DFT-PBEsol gives InRh₄TiMg₂ [P4/mmm, #123] a shear modulus (Hill average) of 81.83 GPa, a Young's modulus (Hill average) of 211.0 GPa, an elastic constant C11 of 279.7 GPa, an elastic constant C12 of 98.85 GPa, an elastic constant C13 of 124.4 GPa and an elastic constant C33 of 248.5 GPa.
DFT-HSE06 predicts that AlWO₄ [Cmmm, #65] (under biaxial strain of +3.6% in the (010) plane) has a volume of 10.4 Å³ per atom. As measured, unstrained AlWO4 (C2/m) has a volume of 9.78 Å³/atom (diffraction).
DFT-r2SCAN predicts that CaSrBa₂O₄ [P2/m, #10] (shear strain of +1.8% between the [100] and [010] directions) has a mean distance to the nearest neighbour of 2.570 Å, a shortest distance from O to its first shell of neighbours of 2.514 Å and a longest distance from O to its first shell of neighbours of 2.748 Å.
PET-OMAD-S (machine-learned potential) predicts that Cd₂HgS₂Se [Imm2, #44] has a bulk modulus of 56 GPa.